When ZnBe3Te4 [P-4m2] is calculated with r2SCAN, the static dielectric constant is 8.8.
We ran r2SCAN on NbLi3O4 [P6_3mc] and found that its static dielectric constant is 6.5. Measurements on NbLi3O4 (I-43m) find a static permittivity of 15.8 (polycrystal, microwave dielectric measurement).
When BiRb3Br6 [P4_2/m] is calculated with r²SCAN+rVV10, the static dielectric constant is 11.1.
We ran r2SCAN on Ge2N3H [Cmc2_1] and found that its static dielectric constant is 7.7.
We ran r²SCAN+rVV10 on Te7O12F4 [C2] and found that its static dielectric constant is 19.0.
We ran r²SCAN+rVV10 on MgNaPO4 [P2_1] and found that its static dielectric constant is 7.9.
We ran r²SCAN+D4 on r-BN [R3m] and found that its static dielectric constant is 5.2. When BN (phase not stated) is measured, the static permittivity is 4.2 (ceramic, 298 K).
When Pb2CaF6 [Immm] is calculated with PBEsol, the static dielectric constant is 19.2.
We ran r2SCAN on Ba2B6O13H4 [P2_1] and found that its static dielectric constant is 7.7.
We ran PBEsol on BiSbS3 [P2_1/m] and found that its static dielectric constant is 53.7.
When Be2LiRbF6 [P1] is calculated with r²SCAN+rVV10, the static dielectric constant is 4.6.
We ran HSE06 on NaScTi2O6 [Pmn21] and found that its static dielectric constant is 139.5.
We ran r2SCAN on Na5AgGe2S7 [C2/c] and found that its static dielectric constant is 9.9.
When TlPdCsAs2 [Cmcm] is calculated with r²SCAN+rVV10, the static dielectric constant is 24.8.
We ran r²SCAN+rVV10 on elpasolite BiAgCs2Cl6 and found that its static dielectric constant is 10.1.
When sulvanite NbCu3Se4 [P-43m] is calculated with r²SCAN+rVV10, the static dielectric constant is 7.5.